Sr2AlSbO6 (space group Fm-3m) was studied in r2SCAN, where its calculated band gap equals 3.1 eV.
orthorhombic Cs2Zn3S4 (space group C222) was studied in HSE06, where its calculated band gap equals 3.7 eV.
TlCaP3O9 (space group P-6c2) was studied in DD-r2SCANH with spin-orbit coupling, where its calculated band gap equals 7.3 eV.
Within r2SCAN+rVV10, orthorhombic CsCu2I3 (space group Cmcm) is found to have a calculated band gap of 2.4 eV.
trigonal ZrSnBr6 (space group P312) was studied in HSE06, where its calculated band gap equals 2.9 eV.
Within HSE06, rhombohedral CuAcO2 (space group R-3m) is found to have a calculated band gap of 3.9 eV.
Within evGW0, rhombohedral LaAlO3 (space group R-3c) is found to have a calculated band gap of 6.4 eV. In experiments on LaAlO3 (R-3c), the band gap is 5.6 eV (single crystal, optical measurement).
cubic Cs2LiLuCl6 (space group Fm-3m) was studied in r2SCAN+rVV10, where its calculated band gap equals 5.8 eV.
Within HSE06, ZnTe (space group F-43m) is found to have a calculated band gap of 2.1 eV. Experimentally, ZnTe (F-43m) has a band gap of 2.25 eV (sphalerite, at Γ).
Within HSE06, tetragonal Li2ZnO2 (space group P4_2/nmc) is found to have a calculated band gap of 4.3 eV.
Within r2SCAN, orthorhombic BaZn2O3 (space group Pna2_1) is found to have a calculated band gap of 2.4 eV.
FeOCl-type ZrNCl was studied in vdW-DF-cx, where its calculated band gap equals 1.8 eV. Measurements on ZrNCl (R-3m) find a band gap of 2.5 eV.
Within PBE, orthorhombic Ba2CuAu (space group Amm2) is found to have a calculated band gap of 0.0 eV.
rhombohedral LiPbF3 (space group R3m) was studied in r2SCAN, where its calculated band gap equals 4.8 eV.
YAgTe2 (space group P-421m) was studied in HSE06, where its calculated band gap equals 1.4 eV.
tetragonal CsAlH4 (space group I4_1/amd) was studied in HSE06, where its calculated band gap equals 5.4 eV.
Within r2SCAN+rVV10, orthorhombic SrBiO2Cl (space group Cmcm) is found to have a calculated band gap of 3.9 eV. When it is measured, the band gap is 3.5 eV (powder).
Within r2SCAN+rVV10, GdI2 (space group P2/c) is found to have a calculated band gap of 0.0 eV.
Within r2SCAN+rVV10, monoclinic Tl2Cu2ThSe4 (space group C2/m) is found to have a calculated band gap of 1.2 eV.
rhombohedral KZn4P3 (space group R-3m) was studied in HSE06, where its calculated band gap equals 1.2 eV.
ThCr2Si2-type LuIr2Si2 (space group I4/mmm) was studied in r2SCAN, where its calculated band gap equals 0.0 eV.
tetragonal BaIr2B2H (space group I4mm) was studied in r2SCAN, where its calculated band gap equals 0.0 eV.
Ni5Al3Si7 (space group C2) was studied in BEEF-vdW, where its calculated band gap equals 0.0 eV.
Within HSE06, monoclinic BaBeSe2 (space group C2/c) is found to have a calculated band gap of 3.0 eV.
Within HSE06, orthorhombic Lu2Te3 (space group Cmc2_1) is found to have a calculated band gap of 1.2 eV.
tetragonal MgV2Rh2 (space group I4/mmm) was studied in PBEsol, where its calculated band gap equals 0.0 eV.
orthorhombic HfIrSi (space group Pnma) was studied in r2SCAN, where its calculated band gap equals 0.0 eV. In the lab, it shows a band gap of 0 eV (C37 (Co2Si type), a metal, no gap).
BeAl2Te4 (space group I-4) was studied in HSE06+D3, where its calculated band gap equals 2.3 eV.
Li2TeO4 (space group P2/c) was studied in r2SCAN, where its calculated band gap equals 3.1 eV.
Within r2SCAN, orthorhombic MgBe2O3 (space group Cmc2_1) is found to have a calculated band gap of 6.2 eV.
tetragonal ErSF (space group P4/nmm) was studied in HSE06 (remark: 4f levels left out), where its calculated band gap equals 2.2 eV.
NiCuSb2 (space group Pnnm) was studied in r2SCAN, where its calculated band gap equals 0.0 eV.